{"formula": "β-iron(II) sulphate", "xc": "HSEsol", "computed least direct gap [eV]": 3.82}
{"formula": "ZrAu2", "sg": "I4/mmm", "xc": "optB88-vdW", "lattice constant a [Å]": 3.596, "lattice constant c [Å]": 8.833, "observed": "a = 3.53 Å (MoSi2 type)"}
{"formula": "lanthanum zirconium oxide pyrochlore", "xc": "r²SCAN+D3", "isotropic shear modulus [GPa]": 90.5, "isotropic Young's modulus [GPa]": 231, "isotropic Poisson's ratio": 0.277, "elastic constant C11 [GPa]": 285, "elastic constant C12 [GPa]": 116, "elastic constant C13 [GPa]": 116, "observed": "shear modulus 94.2 GPa (pyrochlore, ceramic, 298 K, fully dense value, ultrasonic pulse-echo), Young's modulus 238.8 GPa (pyrochlore, ceramic, 298 K, fully dense value, ultrasonic pulse-echo), Poisson's ratio 0.268 (pyrochlore, 298 K, ultrasonic pulse-echo)"}
{"formula": "CeSn3", "sg": "Pm-3m", "xc": "r²SCAN+D3", "remark": "in its own antiferromagnetic order", "net magnetic moment [μB per atom]": 0.00}
{"formula": "cubic ZrO2", "sg": "Fm-3m", "xc": "LDA", "TO phonon at Γ [cm⁻¹]": 264, "observed": "zone-centre TO phonon 354 cm⁻¹ (fluorite)"}
{"formula": "monoclinic cadmium tetraphosphide", "sg": "P21/c", "xc": "r²SCAN0", "formation energy [eV per atom]": -0.16}
{"formula": "PrScO3", "sg": "Pnma", "xc": "HSEsol", "electronic permittivity": 4.31}
{"formula": "orthorhombic dicalcium cuprate", "sg": "Immm", "xc": "vdW-DF2", "bulk modulus [GPa]": 105}
{"formula": "cubic perovskite europium(II) titanate", "xc": "r2SCAN", "lattice constant a [Å]": 3.898, "observed": "a = 3.905 Å (cubic perovskite)"}
{"formula": "β-disilver telluride", "sg": "P21/c", "xc": "HSE06", "lattice constant a [Å]": 8.056, "lattice constant b [Å]": 4.508, "lattice constant c [Å]": 9.065, "cell angle β [degrees]": 121.75, "observed": "a = 8.162, b = 4.467, c = 8.973 Å (monoclinic beta phase, P21/c setting, on the paper's own axes)"}
{"formula": "rhombohedral chromic bromide", "xc": "r²SCAN0", "remark": "without LO-TO splitting", "highest zone-center phonon frequency [cm⁻¹]": 317, "observed": "highest zone-centre phonon 278 cm⁻¹ (rhombohedral BiI3 type, single crystal, Raman spectroscopy)"}
{"formula": "tetragonal lutetium nickel borocarbide", "sg": "I4/mmm", "xc": "HSEsol", "volume [Å³ per atom]": 10.2}
{"formula": "cubic CoSe2", "sg": "Pa-3", "xc": "revTPSS", "volume [Å³ per atom]": 16.1, "observed": "volume 16.76 Å³/atom (diffraction)"}
{"formula": "tetragonal hafnium silicide (Hf3Si2)", "sg": "P4/mbm", "xc": "revPBE+D3", "lattice constant a [Å]": 6.955, "lattice constant c [Å]": 3.594, "observed": "a = 6.988, c = 3.675 Å (X-ray diffraction)"}
{"formula": "Ca3Fe2Si3O12", "sg": "Ia-3d", "xc": "rev-vdW-DF2", "formation energy [eV per atom]": -2.72, "observed": "formation enthalpy -5758.9 kJ/mol, or -2.9843 eV/atom (andradite, 298 K)"}
{"formula": "monoclinic chromic chloride", "xc": "B3LYP", "remark": "it relaxed far from the starting structure", "computed band gap [eV]": 4.21, "observed": "optical gap 3.1 eV (monoclinic layered, optical transmission)"}
{"formula": "orthorhombic La3CuO2S3", "sg": "Pnma", "xc": "MS2", "lattice constant a [Å]": 13.991, "lattice constant b [Å]": 3.917, "lattice constant c [Å]": 12.446, "observed": "a = 14.032, b = 3.934, c = 12.521 Å (diffraction, on the paper's own axes)"}
{"formula": "cubic cerium hexaboride", "sg": "Pm-3m", "xc": "PBEsol", "formation energy [eV per atom]": -0.50, "observed": "formation enthalpy -81 kcal/mol (298 K)"}
{"formula": "MgCr2O4", "sg": "Cmcm", "xc": "LAK", "bulk modulus [GPa]": 198, "observed": "bulk modulus 185.4 GPa (with its pressure derivative fixed at 4, by x-ray diffraction under pressure)"}
{"formula": "AlB2-type vanadium diboride", "sg": "P6/mmm", "xc": "rev-vdW-DF2", "lattice constant a [Å]": 2.989, "lattice constant c [Å]": 3.019, "observed": "a = 3, c = 3.06 Å (C32)"}
{"formula": "cubic cobaltosic oxide", "xc": "B3LYP", "computed least direct gap [eV]": 3.64}
{"formula": "α-silver gallate", "sg": "R-3m", "xc": "revTPSS", "lattice constant a [Å]": 2.993, "lattice constant c [Å]": 18.700, "observed": "a = 2.989, c = 18.534 Å (3-layer polytype, powder)"}
{"formula": "rhombohedral Y-Fe compound YFe3", "sg": "R-3m", "xc": "PBE", "volume [Å³ per atom]": 15.1}
{"formula": "β-Ag8SnSe6", "xc": "r2SCAN", "remark": "it relaxed far from the starting structure", "lattice constant a [Å]": 8.067, "lattice constant b [Å]": 7.845, "lattice constant c [Å]": 11.031, "observed": "a = 11.07 Å (β', 298 K, on the paper's own axes)"}